Calculated properties

PBE+U gives CsFeTa2O7 in Pmc21 a unit cell dimension a of 11.36 Å, a unit cell dimension b of 5.180 Å and a unit cell dimension c of 5.364 Å.

HSEsol predicts that WMo3O12 in Pm has a calculated minimum direct band gap of 3.510 eV.

r2SCAN meta-GGA predicts that Ta2Al3C4 in P63/mmc (cell parameters taken from Zr2Al3C4) has an average nearest-neighbour interatomic distance of 2.091 Å and a mean distance between the tantalum site and the 6 closest atoms of 2.375 Å.

PET-OMAD-S (machine-learned potential) predicts that PbHfH6 in C2/m has an enthalpy of formation of 0.03 eV per atom.

GGA-PBEsol gives WC-type molybdenum monophosphide (uniaxial [11-20] strain of -1%) a minimum optical phonon frequency ω_min at the Γ point (imaginary modes negative) of 412.5 1/cm.

r2SCAN meta-GGA gives Sc3AlN4 in R-3m a B_0 of 224 GPa.

EAM (force field) predicts that nickel in I4/mmm (remark: doubtful: the cell is unstable against strain in DFT) has a single-crystal elastic constant C11 of 96.97 GPa, a single-crystal elastic constant C12 of 154.4 GPa, a single-crystal elastic constant C13 of 112.9 GPa, a single-crystal elastic constant C33 of 250.6 GPa and a single-crystal elastic constant C44 of 91.65 GPa.

r2SCAN meta-GGA gives CsCl-type TiAu a DOS near E_F (about ±0.2 eV) of 0.755 states/eV per atom, a mean Fermi speed of 3.633 10⁵ m/s, a spin polarization around the Fermi energy of 16.68 % and a largest local magnetic moment (spin contribution) of 0.821 Bohr magnetons. As measured, TiAu (orthorhombic Pmma) has an ordered moment of 0.15 μB (for Ti, neutron diffraction).

GGA-PBEsol predicts that KCdSb in P4/nmm (-2% biaxial strain in the (001) plane) has a unit cell dimension a of 4.681 Å, a unit cell dimension c of 8.322 Å, a ρ_calc of 4.978 g/cc, an average nearest-neighbour interatomic distance of 3.116 Å, a minimum first-shell distance around Sb of 2.933 Å and a distance from Sb to its farthest first-shell neighbor of 2.933 Å. Measurements on unstrained KCdSb (tetragonal, P4/nmm) find a = 4.778, c = 8.277 Å (powder XRD).

PET-MAD-S 1.6 (machine-learned potential) gives Zn3S2Se in P3m1 (at 3 GPa) a cell volume per atom of 19.8 Å³/atom.

HSE06@PBE predicts that wurtzite zinc monosulfide in P63mc has a calculated E_gap of 3.20 eV. When ZnS (P63mc) is measured, the band gap is 3.91 eV (2H, 2 K, gap at Gamma).

GGA-PBEsol gives MnFePtCo in Pmmm (biaxial ε_∥ = -1%, (100) plane) a cell volume per atom of 11.9 Å³/atom.

r2SCAN meta-GGA gives In4GaScN6 in Cm (on the lattice of In4GaAlN6) a hole effective mass m_h* harmonically averaged over directions of 0.518 m_e.

GGA-PBE predicts that CoAuC2Se2 in Pc (biaxial ε_∥ = -1.5%, (001) plane) has a calculated E_gap of 0.00 eV.

r2SCAN meta-GGA predicts that Mg2Sb2O7 in C2/m has an electron band mass of 0.36 m_e.

GLLB-SC gives In2GaAlN4 in P3m1 a calculated E_gap of 1.24 eV.

PET-OMat-S (machine-learned potential) predicts that YAl3Ga2N6 in P3m1 (biaxial ε_∥ = -1.2%, (0001) plane) (remark: without LO-TO splitting) has a highest-frequency Γ mode without LO–TO splitting of 733 1/cm.

GGA-PBEsol predicts that a 2D form of diarsenic triselenide (cell parameters taken from As2S3) has an E_vac − E_VBM of 4.97 eV.

GFN1-xTB (tight binding) gives B2NAs in C2/m (remark: doubtful: the cells may differ in a second way, such as a distortion that only some of them made, so their differences needn't come from the stated change) a cell volume per atom of 10.2 Å³/atom.

rev-vdW-DF2 gives MoVTe4 in P-6m2 a cell volume per atom of 25.2 Å³/atom.

GLLB-SC gives 2H-tungsten(IV) telluride in P63/mmc a hole effective mass m_h* harmonically averaged over directions of 0.456 m_e.

r2SCAN meta-GGA gives Li2AlInTe4 in I-4 an enthalpy of formation of -0.83 eV per atom.

PBE+D3(BJ) gives TaWSSe3 in P3m1 (uniaxial [11-20] strain of -1%) a calculated E_gap of 0.00 eV.

GGA-PBEsol predicts that BaSrHfTiO6 in Pmmm (-3% uniaxial strain along [001], other dimensions held) has a strain energy of 12.63 meV/atom and a uniaxial stress (+ tensile, − compressive) of -10.59 GPa.

PBE+D3(BJ) predicts that 1T-stannic sulfide (biaxial ε_∥ = -2.4%, (0001) plane) has a (0001) out-of-plane strain of 1.979 %.

PET-MAD-S 1.6 (machine-learned potential) gives Cd2SSe in P3m1 a cell volume per atom of 27.0 Å³/atom.

rigid-ion Morse (force field) predicts that BST 50/50 in Cm (biaxial ε_∥ = -2%, (001) plane) (remark: doubtful) has a strain energy of 7.606 meV/atom and a mean biaxial stress (tension positive) of -5.104 GPa.

GFN1-xTB (tight binding) predicts that diamond cubic Si in Fd-3m (at 3 GPa) has a v_L (polycrystal) of 8.749 km/s, a S-wave velocity of the polycrystalline material of 4.686 km/s and a Debye temperature (elastic) of 562.2 K. Measurements on Si (Fd-3m) at ambient pressure find a longitudinal speed of sound of 8.429 km/s, a transverse speed of sound of 5.35 km/s (298 K, isotropic average from elastic moduli) and a Debye temperature of 640 K.

SevenNet-l3i5 (machine-learned potential) predicts that RbMg2BO3F2 in R32 has a single-crystal elastic constant C44 of 9.36 GPa, a VRH Poisson's ratio of 0.242, a v_L (polycrystal) of 4.515 km/s, a S-wave velocity of the polycrystalline material of 2.633 km/s and a Debye temperature (elastic) of 331.3 K.

GGA-PBE gives LiBaBi in P-62m (-1% uniaxial strain along [0001]) a cell volume per atom of 34.3 Å³/atom.

PET-OMAD-S (machine-learned potential) gives anti-Ruddlesden-Popper Ca4P2O (biaxial ε_∥ = +2.25%, (110) plane) a strain energy of 8.543 meV/atom and a mean biaxial stress (tension positive) of 2.767 GPa.

GGA-PBE predicts that CrTiN2 in P4/mmm (uniaxial [001] strain of -3%) has a DOS near E_F (about ±0.2 eV) of 0.347 states/eV per atom, a mean Fermi speed of 5.240 10⁵ m/s, a spin polarization around the Fermi energy of -10.72 %, a largest local magnetic moment (spin contribution) of 2.257 Bohr magnetons, a strain energy of 17.47 meV/atom and a uniaxial stress (+ tensile, − compressive) of -20.31 GPa.